## Na<sub>2</sub>CdTe<sub>2</sub> [P-4m2]
HSEsol results
formation energy: -0.80 eV per atom

## PbF<sub>4</sub> (lead tetrafluoride) [I4<sub>1</sub>/amd]
r2SCAN+rVV10 results
modulus of rigidity: 31 GPa
modulus of elasticity: 82 GPa

## MgBe<sub>2</sub>O<sub>3</sub> [Imm2]
HSE06 results
calculated lowest direct bandgap: 6.88 eV
density ρ: 3.04 g/cm³

## As<sub>2</sub>O<sub>3</sub> (arsenic(III) oxide) [P-42<sub>1</sub>c]
PBE results
average volume per atom: 23.1 Å³ per atom
measured: As2O3 (P21/c): volume 15.41 Å³/atom (diffraction)